DFT results

In4GaPAs4 in I4mm, no. 107, +1.5% biaxial strain in the (001) plane
functional: PBE
theoretical band gap: 0.0 eV

Mo2Ru2CN3 in P3m1, no. 156, at 4 GPa
functional: PBE
theoretical band gap: 0.0 eV

hafnium molybdenum sulfide (HfMoS5) in I4mm, no. 107, at 1 GPa
functional: PBE
theoretical band gap: 0.0 eV

PbSb2O6-type SrSb2O6 in P-31m, -3.6% biaxial strain in the (0001) plane
functional: PBE0@PBE
theoretical band gap: 5.8 eV
expt.: unstrained SrSb2O6 (P-31m): band gap 5.0 eV (powder, optical)

W2Mo2S7Se in Pm
functional: HSE06@PBE
theoretical band gap: 1.3 eV

Ti-W-Al compound TiWAl6 in C2/m, no. 12, -1.5% uniaxial strain along [010]
functional: PBEsol
theoretical band gap: 0.0 eV

scandium indium hafnium nitride (Sc2InHf2N5) in R-3m, no. 166
functional: r2SCAN
theoretical band gap: 0.4 eV

thallium chloride (TlCl) in Cmcm, no. 63, +1% biaxial strain in the (100) plane
functional: HSE06@PBE
theoretical band gap: 2.9 eV
expt.: unstrained TlCl (cubic, Pm-3m): band gap 3.2 eV